Calculated properties

crystal; symmetry; case; method; cell volume per atom [Å³ per atom]; lab value
CuAl3; No. 12; -; r²SCAN; 14.7; -
ordered Si0.1Ge0.9; No. 44; (100)-plane biaxial strain: -1%; PBEsol; 22.3; -
Mo4S3Se2Te3; No. 6; (001)-plane biaxial strain: +1%; PBE+D3(BJ); 20.8; -
BaAg2ZrTe4; Cmm2; -; PBE; 35.8; -
Na2ClF; No. 123; -; r²SCAN; 17.8; -
Ti2N2O; Cmc21; -; PBE; 16.7; -
SnBi2S2Te2; I-4m2; -; PET-OMAD-S (machine-learned potential); 28.6; -
In2Al4As4BiP; No. 156; 4.5 GPa; r²SCAN; 23.9; -
Fe7Ni; No. 65; -; EAM (force field); 11.7; -
YTi2Ga2Sb; No. 99; 2 GPa; MACE-MPA-0 (machine-learned potential); 20.7; -
Cu2InGaSe4; No. 82; -; PBE; 24.7; -
Rb2Sn2O5; No. 123; +2.4% uniaxial strain parallel to [100]; PBE; 16.9; -
ordered Cd0.5Mg0.5Te; No. 156; -; PW91; 35.8; -
Cd4SnSiO8; No. 216; -; LAK; 13.3; -
TiCl4; No. 15; -; optB88-vdW; 24.4; TiCl4 (P21/c): volume = 29.62 Å³/atom (150 K, diffraction)
ZrVC2; No. 166; -; optB88-vdW; 11.0; -
PdPtCo2O4; No. 10; -; PET-MAD-S 1.6 (machine-learned potential); 10.2; -
rhombohedral Al4C3; -; -; PET-OMAD-S (machine-learned potential); 11.5; volume = 11.42 Å³/atom (diffraction)
Al7As4Sb3; No. 160; (0001)-plane biaxial strain: -3%; PBE; 25.2; -
K2Hg2BiSb; No. 187; 3 GPa; PBEsol; 30.1; -
Pb2NbTaO6; No. 123; -; SevenNet-0 (machine-learned potential); 13.8; -
lautite (CuAsS); No. 62; -; PBEsol; 18.9; volume = 19.37 Å³/atom (diffraction)
Rb2Mg8YLuSb8; No. 12; (001)-plane biaxial strain: -1%; PBEsol; 28.6; -
KLuHf2O6; Pmm2; -; PBEsol; 13.5; -